Computed values

B$_{4}$NP$_{2}$As (space group Amm2, no. 38), at a pressure of 8 GPa
functional: DFT-r2SCAN
volume: 10.3 Å³/atom

rock-salt NaF (space group Fm$\bar{3}$m, no. 225), at a pressure of 8 GPa
functional: GW (G0W0@PBE)
calculated band gap: 11.71 eV
measured: NaF (Fm-3m) at ambient pressure: optical gap = 10.6 eV (lowest absorption peak)

LiFe2ZnAs2 (space group Pmma)
functional: DFT (LDA)
density of states within about 0.4 eV of the Fermi level: 0.586 states/eV per atom

spinel CdY$_{2}$S$_{4}$ (space group Fd$\bar{3}$m, no. 227)
functional: DFT-PBEsol
remark: doubtful
mean electronic relative permittivity: 6.450
long-wavelength refractive index (mean over directions): 2.540

NiK$_{2}$CsF$_{5}$ (space group P4/mbm, no. 127)
functional: PBE+U
volume: 19.2 Å³/atom

LiSbSe2 (space group Cm), +1.5% biaxial strain in the (001) plane
functional: PET-OMAD-S (machine-learned potential)
volume: 23.5 Å³/atom

InI (space group Pm-3m)
functional: DFT (LDA)
Poisson's ratio (Hill average): 0.340
longitudinal speed of sound in a polycrystal: 2.584 km/s
transverse speed of sound in a polycrystal: 1.272 km/s
elastic Debye temperature: 132.6 K

Al$_{2}$NiCo$_{3}$ (space group Amm2, no. 38)
functional: DFT-PBEsol
density of states within about 0.2 eV of the Fermi level: 0.979 states/eV per atom
spin polarisation near the Fermi level: -62.98 %
largest spin moment on one atom: 1.555 μB

CrVO4-type PVO4 (space group Cmcm), spins alternating (001) planes
functional: DFT-HSE06
calculated band gap: 3.32 eV

trigonal ZrLi$_{2}$F$_{6}$, biaxially strained by +1% in the (0001) plane, cell otherwise fixed
functional: SCAN
calculated smallest direct gap: 7.693 eV

Sc$_{2}$PBr (space group Ima2, no. 46), with the lattice vectors of In$_{2}$PBr
functional: DFT (LDA)
density of states within about 0.4 eV of the Fermi level: 0.970 states/eV per atom

ScYN$_{2}$ (space group Cm, no. 8)
functional: DFT-PBE
remark: doubtful: it includes the strain energy of another functional's geometry
energy relative to the C2/m order: -10.06 meV/atom